Calculated properties

compound & space group & theory & B$_{0}$ [GPa] & expt. \\
\hline
Ba2Sc2O5 & Pbam & r2SCAN meta-GGA & 108 & - \\
VO$_{2}$(B) & C2/m, No. 12 & r2SCAN meta-GGA & 172 & VO2 (C2/m): bulk modulus 129.1 GPa (nanostructure, X-ray diffraction in a diamond anvil cell) \\